When Ga$_{2}$Y [P6/mmm] is calculated with PET-OMAD-S (machine-learned potential), the Voigt–Reuss–Hill shear modulus is 54.08 GPa, the VRH-averaged elastic modulus E is 130.1 GPa, the elastic modulus C$_{11}$ is 172.9 GPa, the elastic modulus C$_{12}$ is 53.73 GPa, the elastic modulus C$_{13}$ is 32.88 GPa and the elastic modulus C$_{33}$ is 101.2 GPa.

When cubic BAs [F$\bar{4}$3m] (under biaxial strain of -3% in the (001) plane) is calculated with DFT-PBEsol, the V/N is 13.0 Å³/atom. Experiment gives unstrained BAs (F-43m) a volume of 13.63 Å³/atom (diffraction).